First-principles data

Ca2ScTaO6 (space group P4/mmm) by SOGGA => average volume per atom 12.8 Å³ per atom
sodium titanium oxide Na₂TiO₃ (space group C2/c, No. 15) by SevenNet-l3i5 (machine-learned potential) => average volume per atom 13.7 Å³ per atom
PtVTe₃S (space group P3m1, No. 156) by rVV10 => average volume per atom 25.1 Å³ per atom
indium nickel antimonide InNiSb (space group F-43m, No. 216) by GGA-PBEsol => average volume per atom 19.7 Å³ per atom
antiperovskite Y₃TlC by LDA => average volume per atom 22.2 Å³ per atom
Zn2SnSe4 (space group I-4) by HSE => average volume per atom 26.0 Å³ per atom
AlP (space group P42/mnm), -1.5% biaxial strain in the (100) plane by GGA-PBEsol => average volume per atom 21.2 Å³ per atom
niobium arsenide (space group I4₁md, No. 109), +1% biaxial strain in the (110) plane by CHGNet 0.3.0 (machine-learned potential) => average volume per atom 18.0 Å³ per atom; vs experiment: unstrained NbAs (I41md): volume 17.39 Å³/atom (diffraction)